Simulation summary

| Compound | Space group | Case | Functional | Remark | Result | expt. |
|---|---|---|---|---|---|---|
| Hg5Pb | No. 59 | (102) facet | PBEsol | - | surface energy 0.3 J/m2 | - |
| AlBaFO4Sr2 | No. 140 | temperature: 600, bands: hse06, doping: 19 | Boltzmann transport at a constant relaxation time (r2SCAN's bands fitted to HSE06's, with spin-orbit coupling) | - | Seebeck coefficient with 10¹⁹ electrons per cm³ at 600 K from the bands alone -406 μV/K; conductivity mass with 10¹⁹ electrons per cm³ at 600 K 0.68 mₑ; complexity factor with 10¹⁹ electrons per cm³ at 600 K 2.3; peak power factor with electrons at 600 K for 10 fs 28.8 μW/(cm K²); peak power factor with electrons at 600 K for 10 fs along the best axis 40.4 μW/(cm K²); ratio of the best axis's peak power factor with electrons at 600 K to the worst axis's at that doping 1.8 | - |
| B2LuMn3 | No. 191 | - | phonons alone in PBEsol, with the spins held in order, at 300 K | - | phonon-limited mean free path of electrons at 300 K 5.7 nm; phonon-limited resistivity at 300 K 31.04 μΩ cm | - |
| rhombohedral LaFeO3 | R-3c | - | r2SCAN+U | - | formation energy -2.8 eV/atom | LaFeO3 (Pnma): formation enthalpy -1374 kJ/mol (298 K) |
| Bi2S2Se | No. 166 | - | HSE06 | - | calculated least direct gap 1.88 eV; calculated band gap with spin-orbit coupling 0.94 eV; density 6.22 g/cm³; energy above competing phases 35 meV/atom | - |
| BGGSe | No. 1 | - | r2SCAN, harmonic | - | top of the phonon spectrum by r2SCAN 300 cm⁻¹; lowest phonon among the waves that double the cell (negative if imaginary) by r2SCAN 22 cm⁻¹; ratio of the lowest phonon gap's upper edge to its lower (1 if there is no gap) by r2SCAN 1.32; harmonic heat capacity per volume at 298 K by r2SCAN 1.436 MJ/(m³·K) | - |
| PtAsP | P213 | - | ensemble Monte Carlo (on r2SCAN's valleys corrected by HSE06) | - | electron mobility along the field by Monte Carlo 2400 cm²/(V s) | - |
| Fe4Ni3 | No. 2 | - | r2SCAN | - | mean ε2 of the transitions between bands from 800 to 2500 nm 22.7; mean absorption of a small sphere in water from 700 to 1350 nm 5.4 μm² per μm³; mean absorption of a small sphere in water from 400 to 700 nm 13.9 μm² per μm³ | - |
| BaCu2Ga | No. 166 | - | r2SCAN with the coupling to phonons | - | Sommerfeld coefficient γ in r2SCAN 6.34 mJ/(mol K²) | - |
| Ag2CdSe3SiTe | No. 1 | (011) facet | r2SCAN | may be polar | surface energy 0.3 J/m2 | - |
| AlO6Sc3 | No. 36 | (110) facet | r2SCAN | - | ionization potential 6.3 eV | - |
| dicalcium germanate | No. 164 | temperature: 900 | HSE06 | - | lattice thermal conductivity along c at 900 K by the Boltzmann equation in HSE06 2.39 W/(m K) | - |
| Rh2SiY | No. 225 | - | r2SCAN | - | calculated band gap 0.0 eV | - |
| manganese mononitride | No. 216 | (110) facet | r2SCAN | - | surface energy 1.4 J/m2 | - |
| O4S2Sc4Te | No. 38 | - | r2SCAN | - | magnetic moment 0.0 μB/atom | - |
| wurtzite-stannite Cu2MgSe4Si | - | - | r2SCAN | - | electronic permittivity by r2SCAN 7.05 | - |